Li2Pd2Sn [R-3m] was studied in DFT (r2SCAN), where its enthalpy of formation equals -0.56 eV/atom.
Within r2SCAN+rVV10, SrZnSi [P63/mmc] is found to have a modulus of rigidity of 45 GPa and a modulus of elasticity in tension of 107 GPa.
tetragonal BaLaAlO₄ [I4mm] (compare: structure) was studied in DFT (LDA), where its V0 (LDA) equals 12.97 Å3/atom and its LDA formation energy equals -3.438 eV/atom.
orthorhombic NiBO₃ [Cmcm] was studied in r2SCAN+U, where its maximum local moment m_max equals 1.79 μB, its magnetisation μ0M equals 0.00 T and its energetic preference for ferromagnetism over the lowest-lying alternative ordering equals -9 meV per magnetic atom.
Within r2SCAN+U, CrCl [Cmcm] is found to have a net magnetic moment μ of 0.00 μ_B/atom.
trirutile LiMgFeF₆ [P4₂nm] (element: Li) was studied in r2SCAN+U, where its average binding energy of the Li atoms equals 6.82 eV/atom, its mean deinsertion voltage from the starting composition to the Li-free host equals 6.82 V, its (V_filled − V_empty)/V_empty for Li insertion equals -0.5 %, its E_hull of the fully Li-depleted phase (that phase excluded from the hull) equals 44 meV atom⁻¹ and its gravimetric energy density as a cathode for Li-ion batteries equals 909 Wh/kg.
Within hybrid DFT (HSE06), monoclinic TlAlSBr₂ [P2₁] is found to have a calculated Eg of 3.83 eV.
Within DFT (r2SCAN), cubic silver bismuthate [Im-3] is found to have an enthalpy of formation of -0.69 eV/atom.
tetragonal Cu₂GaS₂Br [I-4m2] (gap: HSE06, wavelength: 589, thickness: 500) was studied in PBE with spin-orbit coupling, by independent particles and with the shift to HSE06's gap, at long wavelengths, where its n(0) (IPA, with SOC) equals 2.57 and its independent-particle birefringence in the long-wavelength limit including SOC equals 0.067.
Within r2SCAN+rVV10, rhombohedral As₄Te₃ [R-3m] is found to have a calculated Eg of 0.00 eV.
tetragonal Li₄Rh₂GaPb [I-42d] was studied in DFT (PBE), where its enthalpy of formation equals -0.39 eV/atom.
Within DFT (r2SCAN), orthorhombic YAgSe₂ [P2₁2₁2₁] is found to have a volume per atom of 24.9 Å3/atom.
cubic LiVO₂ [Fd-3m] was studied in DFT (r2SCAN), where its net magnetic moment μ equals 0.00 μ_B/atom.
orthorhombic Rb₂HfS₃ [Cmc2₁] was studied in DFT (PBE), where its net magnetic moment μ equals 0.00 μ_B/atom.
hexagonal Ag₃BaS₂F [P-6m2] was studied in DFT (r2SCAN), where its volume per atom equals 22.1 Å3/atom.
Within DFT (r2SCAN), Ba2MgPoO6 [Fm-3m] is found to have a volume per atom of 14.3 Å3/atom.
Within DFT (r2SCAN), rhombohedral CsTe₂O₆ [R-3m] is found to have a volumetric mass density of 5.66 g cm⁻³, an E_compound − E_competing phases of -98 meV atom⁻¹ and an E_coh of 3.76 eV/atom.
monoclinic HfMoO₄(TeO₃) [P2₁/m] was studied in r2SCAN+D4, where its volume per atom equals 16.8 Å3/atom.
CsKFe4O7 [F-43m] was studied in DFT (r2SCAN), where its net magnetic moment μ equals 0.00 μ_B/atom.
PdBr2 [Pnnm] was studied in DFT (r2SCAN), where its enthalpy of formation equals -0.41 eV/atom. In experiments on it, the formation enthalpy is -104 kJ/mol, or -0.359 eV/atom (PdCl2 type).
orthorhombic copper metagermanate [Pnma] was studied in DFT (r2SCAN), where its volumetric mass density equals 5.74 g cm⁻³ and its E_coh equals 4.52 eV/atom. In experiments on CuGeO3 (Pmma), the density is 5.1 g/cm³ (300 K).
Within DFT (PBE), trigonal BaAlGeH [P3m1] is found to have a volume per atom of 21.7 Å3/atom. When it is measured, the volume is 21.32 Å³/atom (300 K, diffraction).
orthorhombic cesium metatitanate [Cmcm] was studied in DFT (r2SCAN), where its volume per atom equals 19.8 Å3/atom.
RbLa2Br5 [I4/mcm] was studied in r2SCAN+rVV10, where its enthalpy of formation equals -2.03 eV/atom.